Calculated properties

compound  symmetry  case  measured  theory  remark  result
ordered ScTe₀.₅Se₀.₅  #123  -  -  r²SCAN-L  -  formation energy from the elements -1.38 eV per atom
LaNi₁₂B₆  #166  -  -  DFT-PBEsol  -  density 7.950 g/cm^3; avg. NN distance rNN 2.085 Å; a-axis length 9.472 Å; lattice parameter c 7.323 Å; average distance from the Ni site to the atoms in its nearest-neighbour shell 2.053 Å
Ni₂AuCuIn₂  #156  -  -  PBEsol+DMFT  -  maximum long-time d-shell magnetic moment in the paramagnetic phase 0.085 μB; instantaneous d-shell moment (maximum over sites) 0.950 μB; effective mass enhancement 1.288
TiCoSn  #189  -  TiCoSn (C1_b half-Heusler, F-43m): saturation moment per atom = 0.119 μB  DFT (r2SCAN)  -  net magnetic moment μ 0.19 μB per atom
Rh₂Al₂Sn  #164  at the lattice parameters of Rh₂In₂Sn  -  DFT (r2SCAN)  -  bulk modulus 77 GPa
Sc₂PdCu₂  #139  -  -  hybrid DFT (HSE06)  -  computed band gap 0.00 eV
C₁₆H₁₂N₂O₈PtS₄  #2  P = 8 GPa  -  HISS+SOC  -  computed direct gap Eg,dir 2.256 eV
Cs₂AuP  #63  -  -  DFT (r2SCAN)  -  hole conductivity effective mass (directional harmonic mean) 0.821 m₀; G_Hill 5.81 GPa; E_Hill 15.83 GPa; Hill-averaged Poisson ratio 0.363; polycrystalline longitudinal elastic wave velocity vl 2.157 km s⁻¹
Ir₃Zn₂  #166  at the lattice parameters of Ir₃Cu₂  -  DFT (r2SCAN)  -  DOS within ~0.2 eV of EF 0.561 states/eV per atom
ordered Sn₀.₅Si₃.₅C  #8  biaxially strained by -0.8% in the (001) plane  -  DFT-PBEsol  -  computed band gap 0.00 eV
CdGeTeO₆  #162  -  -  r²SCAN+D3(BJ)  -  computed band gap 0.00 eV
GdCo5  P6/mmm  -  volume = 14.12 Å³/atom (diffraction)  MACE-MPA-0 (machine-learned potential)  not the ground state  V/N 13.9 Å³/atom
In₅Al₃P₄Sb₄  #160  biaxially strained by +0.8% in the (0001) plane  -  HSEsol  -  V/N 27.6 Å³/atom
In₂Ga₂BAs₅  #44  20% unlike-species pairs, Imm2 ordering  -  PET-OMAD-S+D3(BJ) (machine-learned potential)  -  energy relative to the ordered I4̄m2 structure -2.347 meV atom⁻¹
K2I3BrF2  I4mm  -  -  WC  -  computed direct gap Eg,dir 0.874 eV
Mg₃Zn₂Se₂Te₃  #44  -  -  MACE-MPA-0 (machine-learned potential)  -  formation energy from the elements -0.81 eV per atom